{"compound": "Y2Mn2O7", "space_group": "Fd-3m", "system": "-2.25% uniaxial strain along [001]", "method": "r2SCAN", "magnetization M [μ_B/atom]": 0.55, "experiment": "unstrained Y2Mn2O7 (Fd-3m): saturation moment per atom 0.4818 μB (powder, 5 K, magnetization versus field)"}